Hf5TaAg2 (No. 115) by r2SCAN → volume per atom 19.9 Å³/atom
Sn2CdTeS2 (No. 63) by PET-OMat-S (machine-learned potential) → volume per atom 27.2 Å³/atom
Zn3As2O8 (No. 2) by r²SCAN+D3(BJ) → volume per atom 11.9 Å³/atom; vs lab value: Zn3As2O8 (P21/c): volume = 11.87 Å³/atom (diffraction)
Rb2TiCl4Br2 (No. 139) by r2SCAN → volume per atom 29.6 Å³/atom
MgBe5NiO8 (No. 71) by r2SCAN → volume per atom 7.1 Å³/atom
ordered Ga0.8Al0.2As0.6Sb0.4 (No. 160) by PBEsol → volume per atom 25.2 Å³/atom
WC-type molybdenum monocarbide by WC → volume per atom 10.2 Å³/atom
Ru2SiGe (P21) by r2SCAN → volume per atom 13.7 Å³/atom